Pd5GaAs [P4/mmm]; r2SCAN; bulk modulus: 169 GPa
GeSe2 (germanium(IV) selenide) [Fdd2]; r2SCAN+rVV10; formation energy: -0.29 eV per atom; vs expt.: GeSe2 (P21/c): formation enthalpy -102 kJ/mol (by combustion calorimetry in fluorine)
Sr2NiTeO6 [P-1]; HSE06 (on a learned potential's structures, which DFT didn't relax again where its forces were small, with any size correction from that potential's own relaxations, and in HSE06's lattice) (remark: here with no correction for the supercell's size); HSE06 hybrid-functional diffusion barrier of oxygen vacancies along the easiest route: 1.68 eV
Ruddlesden-Popper dibarium stannate [I4/mmm]; HSE06; calculated min. direct gap: 4.72 eV